First-principles data

Task: estimate the DD-r2SCANH+SOC result for AgCuS (space group Cmcm).
Answer: calculated bandgap 0.94 eV
In experiments on AgCuS (room-temperature orthorhombic (beta), Cmc21), the band gap is 1.25 eV (powder, 300 K, diffuse reflectance).

Task: estimate the r2SCAN+rVV10 result for C1 Nb1 Sn1 Ti1 (space group No. 164).
Answer: heat of formation -0.70 eV per atom

Q: What does MS2 give for Hf1 S6 Ti1 Zr1 (space group No. 8) (remark: doubtful: it includes the strain energy of another functional's geometry)?
A: The heat of formation is -1.60 eV per atom.

Task: estimate the r2SCAN result for Sr2AlGeP (space group P21/m).
Answer: average distance from the Sr site to its first coordination shell 3.244 Å

Task: estimate the HSE06 result for V2WMoSi4 (space group Pmm2) (remark: doubtful: it relaxed to a cell whose proportions differ from the given one's by over 8%).
Answer: electronic density of states near the Fermi level (within about 0.2 eV) 0.373 states/eV per atom

Task: estimate the RS-DDH result for Be1 Cl3 Cs1 (space group No. 12).
Answer: calculated bandgap 9.02 eV

Q: What does HSE06 give for K1 S2 Tl1 (space group No. 187) (keeping the RbTlS2 lattice)?
A: The calculated bandgap is 2.07 eV.

Task: estimate the PBEsol result for ordered MgSe0.5Te0.5 (space group No. 156) (pressurized to 1.5 GPa).
Answer: calculated minimum vertical band gap 1.782 eV